Hf2Zr3MoN6 (space group Cm), -1.5% biaxial strain in the (100) plane by GGA-PBE => longest distance from Hf to its first shell of neighbours 2.327 Å, strain normal to the (100) plane 1.257 %
Mg₄Ni₃ (space group No. 12), -1.5% biaxial strain in the (001) plane by GGA-PBEsol => computed band gap 0.00 eV
BeSe₂Zn (space group No. 156), +1.5% shear strain between [1-100] and [0001] by PET-OMat-S (machine-learned potential) => energy relative to the unstrained cell 0.489 meV/atom, shear stress 0.497 GPa
As₂In₅P₃ (space group No. 8) by r2SCAN+rVV10 => computed smallest direct gap 0.649 eV; vs measured: As2In5P3 (alloy, F-43m): band gap = 0.93 eV (film, 4 K, photoluminescence)
CaMnPb (space group P4/nmm), on the lattice of CaMnSn by GGA-PBEsol => density of states within about 0.2 eV of the Fermi level 0.825 states/eV per atom, spin polarisation near the Fermi level -29.19 %, largest spin moment on one atom 3.539 μB
O₆Sr₂TiZr (space group No. 87), +0.75% biaxial strain in the (001) plane by GGA-PBE => volume 13.3 Å³/atom
CdS₂Zn (space group No. 156), +2% biaxial strain in the (0001) plane by Stillinger-Weber (force field) => energy relative to the unstrained cell 8.379 meV/atom, mean in-plane stress, positive in tension 2.965 GPa
YSc2N3 (space group P-3m1) by GGA-PBE (remark: doubtful) => shear modulus (Hill average) 137.4 GPa, Young's modulus (Hill average) 329.4 GPa, elastic constant C11 365.6 GPa, elastic constant C12 94.61 GPa, elastic constant C13 84.58 GPa, elastic constant C33 383.8 GPa
O₆TiZr₂ (space group No. 71), at 7.5 GPa by rigid-ion Morse (force field) => volume 10.4 Å³/atom
CuK₂Sb (space group No. 63), +2% biaxial strain in the (001) plane, other dimensions held by PBE+D3 => computed smallest direct gap 1.299 eV
BrFRb₂ (space group No. 127), +1% uniaxial strain along [100], other dimensions held by GGA-PBE => computed smallest direct gap 3.538 eV
IrSTe (space group No. 8) by GGA-PBE => volume 21.2 Å³/atom
NbSi₄Zr (space group No. 38) by GGA-PBEsol => density 5.298 g/cm³, mean distance to the nearest neighbour 2.541 Å, lattice constant a 3.625 Å, lattice constant b 3.605 Å, lattice constant c 14.22 Å, mean distance from the Nb site to its 10 nearest neighbours 2.709 Å
Li2PdH4 (space group I4/mmm) by GGA-PBE => lowest optical phonon at the zone centre (negative if imaginary) 202.2 cm⁻¹
Mg₃O₈Zn₅ (space group No. 6), Pm order with 46% unlike pairs by BLYP (remark: doubtful: it includes the strain energy of another functional's geometry) => energy relative to the Pm order with 42% unlike pairs -0.468 meV/atom
GeO₆Ti₂ (space group No. 21) by GGA-PBEsol => lowest optical phonon at the zone centre (negative if imaginary) -35.94 cm⁻¹, mean electronic relative permittivity 3.234, long-wavelength refractive index (mean over directions) 1.798
IrAl3 (space group Pm-3m) by revPBE (remark: doubtful) => mean Fermi velocity 9.370 10⁵ m/s
Cu₂S₃Sn (space group No. 8), +1% uniaxial strain along [100] by GGA-PBEsol => density of states within about 0.4 eV of the Fermi level 0.352 states/eV per atom, energy relative to the unstrained cell 0.344 meV/atom, uniaxial stress, positive in tension 0.548 GPa
O₆PbSn₂Sr (space group No. 123) by GGA-PBE => lattice constant a 4.116 Å, lattice constant c 8.233 Å, density 7.479 g/cm³, mean distance to the nearest neighbour 2.225 Å
Br₆Cs₃Y (space group No. 225), at 1.5 GPa by r²SCAN => mean electron mass 0.71 m_e
F₄NaP (space group No. 63) by PBE+D3(BJ) => volume 15.2 Å³/atom
Co₄HfSi₄V (space group No. 65) by GGA-PBE => energy of formation -0.55 eV/atom
GeHfO₄ (space group No. 150), at 0.5 GPa by MACE-MPA-0 (machine-learned potential) => volume 22.2 Å³/atom; vs measured: GeHfO4 (I41/a) at ambient pressure: volume = 10.34 Å³/atom (diffraction)
Bi₂CCa₃Ti (space group No. 187) by r²SCAN => energy of formation -0.33 eV/atom